Se2Zr3 in I4/mmm, No. 139
functional: GFN1-xTB (tight binding)
remark: doubtful: it relaxed to a cell whose proportions differ from the given one's by over 8%; without LO-TO splitting
top optical phonon: 145 cm-1

CoIrMoRh in Pmmm, No. 47
functional: PBEsol
remark: without LO-TO splitting
top optical phonon: 209 cm-1

NiIr2Cu21 in P2/m
functional: PET-OMat-S (machine-learned potential)
remark: without LO-TO splitting
top optical phonon: 245 cm-1

Cd3S2Te2Zn in Pm, No. 6
functional: Stillinger-Weber (force field)
remark: without LO-TO splitting
top optical phonon: 397 cm-1

C3H20Cl2N2O5Pt in P-1, No. 2, pressure: 0.5 GPa
functional: r²SCAN+D3(BJ)
remark: without LO-TO splitting
top optical phonon: 3778 cm-1

FeGaSi2 in Cmcm
functional: SevenNet-0 (machine-learned potential)
remark: without LO-TO splitting
top optical phonon: 324 cm-1

Al7Ni in I4/mmm, No. 139
functional: MACE-MPA-0 (machine-learned potential)
remark: without LO-TO splitting
top optical phonon: 324 cm-1

ordered RhIn0.2Al0.8 in P4/mmm, No. 123
functional: PET-OMAD-S (machine-learned potential)
remark: without LO-TO splitting
top optical phonon: 380 cm-1

O3SiSn in Cmcm, No. 63
functional: SevenNet-l3i5 (machine-learned potential)
remark: without LO-TO splitting
top optical phonon: 692 cm-1

CsMnO2 in Fd-3m, No. 227
functional: MACE-MPA-0 (machine-learned potential)
remark: without LO-TO splitting
top optical phonon: 528 cm-1

CCrNNb in C2/m, No. 12
functional: MACE-MPA-0 (machine-learned potential)
remark: without LO-TO splitting
top optical phonon: 518 cm-1

Y2Pt4ZnIn3 in P-4m2
functional: SevenNet-0 (machine-learned potential)
remark: without LO-TO splitting
top optical phonon: 217 cm-1

C12H36Cl12O6S6Tc3 in P-1, No. 2, pressure: 3 GPa
functional: rVV10
remark: without LO-TO splitting
top optical phonon: 3136 cm-1

Co8Fe2TaW in P-4m2, No. 115
functional: MACE-MPA-0 (machine-learned potential)
remark: without LO-TO splitting
top optical phonon: 394 cm-1

Hg2P2Sr in P-3m1, No. 164
functional: PBEsol
remark: without LO-TO splitting
top optical phonon: 227 cm-1

FeY4Zn3 in P4/mmm, No. 123
functional: r²SCAN
remark: without LO-TO splitting
top optical phonon: 161 cm-1

Cu6AuSn in P-6m2
functional: SevenNet-l3i5 (machine-learned potential)
remark: without LO-TO splitting
top optical phonon: 217 cm-1

C2Cr2MoTa in Pm, No. 6
functional: SevenNet-l3i5 (machine-learned potential)
remark: without LO-TO splitting
top optical phonon: 703 cm-1

CuInSe in R-3m, No. 166
functional: MACE-MPA-0 (machine-learned potential)
remark: without LO-TO splitting
top optical phonon: 299 cm-1

GeO8SnZn4 in C2/m, No. 12
functional: rigid-ion Morse (force field)
remark: without LO-TO splitting
top optical phonon: 831 cm-1

MgSc2Sn2 in P4/mbm, No. 127
functional: SevenNet-l3i5 (machine-learned potential)
remark: without LO-TO splitting
top optical phonon: 224 cm-1

As2GaP3Sb4 in Cm, No. 8
functional: PET-MAD-S 1.6 (machine-learned potential)
remark: without LO-TO splitting
top optical phonon: 317 cm-1

NiPtTiZn in I-4m2, No. 119
functional: SevenNet-0 (machine-learned potential)
remark: doubtful: it relaxed to a cell whose proportions differ from the given one's by over 8%; without LO-TO splitting
top optical phonon: 181 cm-1

ordered MnGa0.5Al0.5 in P4/mmm, No. 123
functional: PBEsol
remark: without LO-TO splitting
top optical phonon: 320 cm-1

Lu2CuO4 in I4/mmm
functional: MACE-MPA-0 (machine-learned potential)
remark: without LO-TO splitting
top optical phonon: 631 cm-1

LuPtC2 in P4/nmm
functional: PET-OMat-S (machine-learned potential)
remark: without LO-TO splitting
top optical phonon: 1288 cm-1

BaCaTi2O6 in Pmm2
functional: rigid-ion Morse (force field)
remark: doubtful; without LO-TO splitting
top optical phonon: 748 cm-1

PbTaW2 in Ama2, No. 40
functional: SevenNet-0 (machine-learned potential)
remark: doubtful: it relaxed to a cell whose proportions differ from the given one's by over 8%; without LO-TO splitting
top optical phonon: 179 cm-1

beta-indium monoselenide, +1% axial strain in the [0001] direction
functional: PET-MAD-S 1.6+D3(BJ) (machine-learned potential)
remark: without LO-TO splitting
top optical phonon: 233 cm-1
measured: unstrained InSe (P63/mmc): highest zone-centre phonon = 227 cm⁻¹ (micro-Raman at room temperature)

C2GeSnTi2 in I-4m2, No. 119
functional: PET-OMat-S (machine-learned potential)
remark: without LO-TO splitting
top optical phonon: 640 cm-1

HfTiY2Zn12 in P-6m2, No. 187
functional: MACE-MPA-0 (machine-learned potential)
remark: without LO-TO splitting
top optical phonon: 187 cm-1

C3H5N5 in P21/c, No. 14
functional: r²SCAN+D3(BJ)
remark: without LO-TO splitting
top optical phonon: 3288 cm-1